Simulation summary

## rocksalt calcium telluride (#225)
HSE06, corrected for spin-orbit coupling results
theoretical least direct gap: 3.29 eV

## alpha-molybdenum disilicide (#139)
B3LYP results
formation energy: -0.21 eV per atom
expt.: formation enthalpy = -131 kJ/mol (298 K, thermochemical tables)